Computed values

Compound & Space group & System & lab value & Functional & Remark & Result \\
\hline
Cu3AsTe2Se2 & C2 & +1% uniaxial strain along [001] & - & r2SCAN & - & length of lattice vector a 12.77 angstrom; cell length b 5.755 angstrom; lattice constant c 5.836 angstrom; mass density 5.890 g/cc; average nearest-neighbor distance 2.438 angstrom; min. As–1NN distance 2.498 angstrom \\
beta-silicon carbide & - & +0.5% biaxial strain in the (111) plane & unstrained SiC (3C (zinc blende), F-43m): highest zone-centre phonon = 797.5 cm⁻¹ (292 K, FTIR reflectance) & MACE-MPA-0 (machine-learned potential) & without LO-TO splitting & highest-frequency Γ mode without LO–TO splitting 742 cm-1 \\